cubic BaTiO3 (Pm-3m), -1.2% uniaxial strain along [110] | DFT-r2SCAN | volume: 12.7 Å³ per atom; vs expt.: unstrained BaTiO3 (Pm-3m): volume 13.61 Å³/atom (diffraction)
AlB₃N₄ (Imm2), at 8 GPa | TPSS | calculated Eg: 3.15 eV
O₇ScSi₂Y (C2), +2% biaxial strain in the (010) plane | DFT-PBEsol | lattice constant a: 6.814 Å | unit-cell parameter b: 8.481 Å | c: 4.775 Å | D_calc: 3.712 g/cm3 | average distance from each atom to its closest neighbor: 1.733 Å | shortest Y nearest-neighbour distance: 2.216 Å
Ge₂Si (I4̄m2), +1% biaxial strain in the (001) plane | DFT-r2SCAN (remark: without LO-TO splitting) | highest optical phonon frequency at Γ: 403 cm^-1
AuCl₃CsCu (Ama2), +0.8% uniaxial strain along [100] | PET-MAD-S 1.6 (machine-learned potential) | strain energy: 0.157 meV atom⁻¹ | uniaxial stress σ (positive in tension): 0.213 GPa
CsSbP2 (Fd-3m) | DFT-PBE | volume: 47.5 Å³ per atom
GaO₆Sr₂Ta (I4/m), -2% uniaxial strain along [001] | SCAN | calculated minimum direct energy gap: 4.593 eV
N₂SSeZr (I4̄m2) | DFT-PBE | volume: 16.4 Å³ per atom
GaIn₂P₃ (I4̄m2), -1% biaxial strain in the (110) plane | PET-MAD-S 1.6 (machine-learned potential) | strain energy: 1.355 meV atom⁻¹ | mean in-plane stress σ∥ (positive = tensile): -0.964 GPa
EuNi2As2 (I4/mmm), -0.8% biaxial strain in the (001) plane | SevenNet-l3i5 (machine-learned potential) | volume: 17.0 Å³ per atom
Al₂GaN₄Y (P3m1) | DFT (LDA) | calculated Eg: 1.99 eV
2H-Ag, -1.2% biaxial strain in the (10-10) plane | EAM (force field) | volume: 16.9 Å³ per atom; vs expt.: unstrained Ag (P63/mmc): volume 17.81 Å³/atom (diffraction)
BiNbO₆Sn₂, sheet, +3.2% biaxial strain in its plane | DFT-HSE06 | calculated minimum direct energy gap: 3.776 eV
MoTe₂, sheet, -0.8% biaxial strain in its plane | DFT-PBEsol | D(E) averaged from about 0.2 eV below to about 0.2 eV above EF: 0.260 states/eV per atom | strain energy: 2.089 meV atom⁻¹ | mean in-plane stress (σxx + σyy)/2 (negative in compression): -1.072 N/m
Cu₉MnP₄Sr (C2/m) | DFT-PBE | net magnetization: 0.00 μB per atom
Bi₂O₈Sr₃ (R3̄m), on the lattice of Sr3V2O8 | DFT-PBE | conduction-band effective mass: 0.23 mₑ
baddeleyite-type O₂Ti, -1.5% biaxial strain in the (010) plane, other dimensions held | revPBE | conduction-band effective mass: 1.51 mₑ; vs expt.: unstrained O2Ti (anatase, I41/amd): electron mass 1 m_e (smallest effective mass, slightly oxygen-deficient)
ordered AlP₀.₄As₀.₆ (R3m), -0.5% biaxial strain in the (0001) plane | DFT-PBE | volume: 22.3 Å³ per atom
Au3Ag3In2Sn (P3m1) | SevenNet-0 (machine-learned potential) (remark: without LO-TO splitting) | highest optical phonon frequency at Γ: 141 cm^-1
HfPtSi (F4̄3m) | DFT-r2SCAN | bulk modulus B: 177 GPa
Co (Fm-3m), spins alternating (001) planes | DFT-PBEsol (remark: doubtful) | ΔE vs. the FM-initialized calculation: 174.7 meV per Co atom
GeMoSi₃Ti (C2) | RPBE | volume: 14.6 Å³ per atom
MoVC (P3m1) | DFT-r2SCAN | volume: 11.6 Å³ per atom
AlGaHgO₄ (R3m), +4.5% shear strain between [11-20] and [0001] | DFT-PBEsol (remark: doubtful: the cells may differ in a second way, such as a distortion that only some of them made, so their differences needn't come from the stated change) | conduction-band effective mass: 0.30 mₑ
Se₄SnZr (P3̄m1), -1% biaxial strain in the (0001) plane | PBE+D3(BJ) | volume: 24.5 Å³ per atom
ordered Ge₁.₅Si₁.₅N₄ (Pm) | DFT-PBEsol | shortest Ge nearest-neighbour distance: 1.810 Å | longest Ge bond length in the first coordination shell: 1.869 Å
AuCuSn₂ (P3̄m1) | DFT-PBEsol | lattice constant a: 4.225 Å | c: 15.83 Å | D_calc: 10.13 g/cm3 | average distance from each atom to its closest neighbor: 2.660 Å | shortest Au nearest-neighbour distance: 2.619 Å | longest Au bond length in the first coordination shell: 2.857 Å
Hf3Si3N8 (C2) | MACE-MPA-0 (machine-learned potential) | minimum optical phonon frequency ω_min at the Γ point (imaginary modes negative): 79.65 cm^-1
ZrSi5N8 (I-4) | rev-vdW-DF2 (remark: doubtful) | directional harmonic mean hole mass ⟨1/mh*⟩⁻¹: 1.621 mₑ
NaNbO3 (R3m) | GW (G₀W₀@LDA) | calculated minimum direct energy gap: 4.850 eV; vs expt.: NaNbO3 (Pbcm): smallest direct gap 4.45 eV (295 K, spectroscopic ellipsometry)
S₈Sn₃V (P2/m), -2.4% uniaxial strain along [010] | DFT-r2SCAN | net magnetization: 0.08 μB per atom
In4Ga4S3Se5 (P3m1), +6.75% shear strain between [1-100] and [0001] | HSE06@PBE (remark: doubtful: the cell's symmetry or starting geometry may have kept it from a lower structure) | calculated minimum direct energy gap: 1.201 eV